Calculations on Au2BrCl (space group No. 109) with r²SCAN+D3(BJ)-ATM yield a lowest zone-center optical phonon frequency (negative if imaginary) of 27.59 cm^-1, an average high-frequency dielectric constant of 5.072 and an orientationally averaged refractive index in the long-wavelength limit of 2.252.
Calculations on K6CdCl8 (space group Fm-3m) with PET-MAD-S 1.6 (machine-learned potential) yield a lowest zone-center optical phonon frequency (negative if imaginary) of 58.82 cm^-1.
Calculations on Mo2W2S3Se5 (space group No. 156) (-1% equibiaxial strain in (0001)) with HSE06@PBE yield a theoretical min. direct gap of 1.900 eV.
Calculations on HfZrO4 (space group P-4m2) (+6.75% shear strain between [001] and [110]) with DFT-PBEsol (remark: without LO-TO splitting) yield a top zone-centre optical mode of 660 cm^-1.
Calculations on In5P3As2 (space group No. 119) (+0.5% [100] uniaxial strain) with DFT-PBE yield a theoretical VBM–CBM gap of 0.0 eV. Experimentally, In5P3As2 (alloy, F-43m) has a band gap of 0.93 eV (film, 4 K, photoluminescence).
With DFT-PBEsol, we obtain for Na6AsPS4Se4 (space group P1) (+1% biaxial strain in the (001) plane) a mean atomic volume of 23 Å³/atom.
With LAK, we obtain for Fe2PtNi (space group Pmmm) (-1.6% biaxial strain in the (010) plane) a theoretical VBM–CBM gap of 0.0 eV.
Calculations on a two-dimensional structure of NbTe2 (niobium ditelluride) with SevenNet-l3i5 (machine-learned potential) yield a lowest zone-center optical phonon frequency (negative if imaginary) of 71.73 cm^-1.
With DFT-PBEsol, we obtain for ZnKSb (space group No. 186) a formation energy per atom of -0.3 eV per atom.
Calculations on Sn2GeSi3N8 (space group No. 6) ((001) biaxial strain, ε∥ = -3%, ε⊥ = 0) with PBE0@PBE yield a theoretical VBM–CBM gap of 4.1 eV.
Calculations on VNbTa2O10 (space group No. 6) (+1% [100] uniaxial strain) with DFT-r2SCAN yield a maximum first-shell bond length around vanadium of 2.034 Å and an average Poisson strain of -0.179 %.
Calculations on a two-dimensional structure of TiZrPtS6 (biaxial strain ε∥ = +1.5%) with PBE+SOC yield a reciprocal of the direction-averaged inverse hole effective mass of 0.519 mₑ.
Calculations on wurtzite silicon carbide (-1% [1-100] uniaxial strain) with DFT-PBE yield a mean atomic volume of 10 Å³/atom. As measured, unstrained SiC (P63mc) has a volume of 10.34 Å³/atom (diffraction).
With MACE-MPA-0 (machine-learned potential), we obtain for a two-dimensional structure of ZrSe2 (zirconium diselenide) (remark: without LO-TO splitting) a top zone-centre optical mode of 236 cm^-1.
With DFT-PBE, we obtain for BiAg3 (space group No. 221) a bulk modulus B of 72 GPa.
Calculations on Sn2TiTaO6 (space group P4/mmm) with MACE-MPA-0 (machine-learned potential) yield a lowest zone-center optical phonon frequency (negative if imaginary) of -147.5 cm^-1.
With DFT-HSE06, we obtain for tetragonal zirconia a theoretical VBM–CBM gap of 5.7 eV. When it is measured, the band gap is 5.8 eV (tetragonal).
With DFT-HSE06, we obtain for spinel magnesium thioaluminate ((001) biaxial strain, ε∥ = +1%, ε⊥ = 0) a theoretical min. direct gap of 3.494 eV. Measurements on unstrained MgAl2S4 (Pnma) find a band gap of 4.14 eV (single crystal, 300 K, optical energy gap).
With PBE+D3(BJ), we obtain for Ga4TeSe3 (space group P3m1) (+1.5% uniaxial strain along [1-100], other dimensions held) a theoretical VBM–CBM gap of 0.3 eV.
With DFT-PBE, we obtain for RbCs5Br6 (space group No. 10) (-2.4% [100] uniaxial strain) a maximum first-shell bond length around bromine of 4.423 Å and an average Poisson strain of 0.737 %.
With DFT-PBE, we obtain for Cd6STe5 (space group No. 8) a mean atomic volume of 34 Å³/atom.
With DFT-PBE, we obtain for Ru4NbTaSc2Si4 (space group No. 6) (shear strain of +3.38% between the [001] and [100] directions) a density of states N(E) averaged over approximately EF ± 0.4 eV of 0.571 states/eV per atom, an elastic strain energy of 4.552 meV/atom and a τ of 2.774 GPa.
Calculations on KCrS2 (potassium chromium disulfide) (space group No. 166) with PBEsol+U yield a highest spin moment of any atom of 3.100 μ_B. Experiment gives it an ordered moment of 3.04 μB (for Cr, by neutron scattering).
Calculations on PtFe7 (space group No. 65) (constrained to the Fe7Co lattice) with optB88-vdW yield a magnetization M of 2.0 μB per atom.